First-principles data

At the GGA-PBEsol level, Hf3V3C5N (P4/mmm) (remark: doubtful) shows a net moment of 0.02 μB per atom. According to optB86b-vdW+U, Ce₃CoSn (Pm3̄m) has a net moment of 0.40 μB per atom. According to LDA, CuCrO2 (Cmcm) (at 4.5 GPa) has a net moment of 0.00 μB per atom. According to rSCAN, Fe3PdC (Pm-3m) has a net moment of 1.74 μB per atom. Experimentally, Fe3N (P6322) has a saturation moment per atom of 1.5 μB (spontaneous magnetisation). At the LDA level, Fe3N (P6322) shows a net moment of 1.49 μB per atom. At the WC level, Rb2VF4 (I4/mmm) (+0.5% biaxial strain in the (001) plane) shows a net moment of 0.00 μB per atom. According to WC, YMoGe (P4/nmm) has a net moment of 0.04 μB per atom. According to GGA-PBEsol, RhNiCu (P3m1) has a net moment of 0.38 μB per atom. When CrCo2Ga (Fm-3m) is measured, the saturation moment per atom is 0.7525 μB. At the r²SCAN level, CrCo₂Ga (I4/mmm) shows a net moment of 0.78 μB per atom. According to OFR2, Re₂CoGa (F4̄3m) (at the lattice parameters of Mn₂CoGa) has a net moment of 0.43 μB per atom. At the HSE level, Mn₄Pd₃Fe (P4/mmm) shows a net moment of 2.65 μB per atom. According to GGA-PBEsol, CoNi₂ (I4/mmm) (+0.5% isotropic strain within the (001) plane) has a net moment of 0.99 μB per atom. According to PBEsol+SOC, PdFeOTe (P4/nmm) (at 3 GPa) has a net moment of 0.75 μB per atom. According to PBEsol+SOC, PrAlSe2 (Pm) (on the lattice of PrGaSe2) has a net moment of 0.50 μB per atom. At the HSE level, FeAl (Imma) (at 2 GPa) (remark: doubtful: it relaxed to a cell whose proportions differ from the given one's by over 8%) shows a net moment of 1.25 μB per atom. According to LDA, Mn₂OSe (I4̄2d) (remark: not the ground state) has a net moment of 2.40 μB per atom. At the MS-PBEl level, MgFeNi2C (P4/mmm) (-0.5% uniaxial strain along [100]) shows a net moment of 0.36 μB per atom. According to HSE, NaVCl₃ (P6₃/mmc) (remark: not the ground state) has a net moment of 0.60 μB per atom. According to OFR2, Co5Al3 (Im-3m) has a net moment of 0.63 μB per atom. At the PBEsol+SOC level, MnCuPtAu (Pmmm) shows a net moment of 0.00 μB per atom. At the N12 level, Zr2VSi2Ge (Cmmm) shows a net moment of 0.09 μB per atom. At the r2SCAN+D3(BJ)-ATM level, Cs₂KMoBrF₅ (I4mm) (-1.5% isotropic strain within the (001) plane) shows a net moment of 0.30 μB per atom. According to BEEF-vdW, PtRh₄Au₄ (I4/mmm) has a net moment of 0.42 μB per atom. In experiments on unstrained Co0.25Ni0.75 (alloy, fcc, Fm-3m), the saturation moment per atom is 0.876 μB (298 K). At the HSE level, L12 Ni₃Co (Pm3̄m) (+2.4% biaxial strain parallel to (001), zero out-of-plane strain) (remark: doubtful: the cells may be in different spin or electronic states, so their differences needn't come from the stated change) shows a net moment of 1.21 μB per atom. At the PBEsol+SOC level, Ru₅Al₂ (R3̄m) shows a net moment of 0.23 μB per atom. At the r²SCAN level, NiMoO₃ (R3̄) shows a net moment of 0.20 μB per atom. At the HISS level, TaFeNiAl (I4̄m2) shows a net moment of 0.50 μB per atom. At the LDA (VWN) level, Mn₃SnGe₂ (P6/mmm) shows a net moment of 0.95 μB per atom. At the LDA+U+SOC level, InSnCrF₆ (P3) shows a net moment of 0.33 μB per atom. As measured, Au2Mn (tetragonal, I4/mmm) has a saturation moment per atom of 1.13 μB (in a saturating field, field-induced ferromagnetic state, fields up to 300 kOe, pulsed-field magnetization). At the BEEF-vdW level, Au₂Mn (C2/m) shows a net moment of 1.37 μB per atom. According to r²SCAN, CoCu2In2 (P3m1) (at 8 GPa) (remark: doubtful) has a net moment of 0.28 μB per atom. At the rev-vdW-DF2 level, Ti₂NiSi (P4/mmm) (at the lattice parameters of V₂NiSi) shows a net moment of 0.00 μB per atom.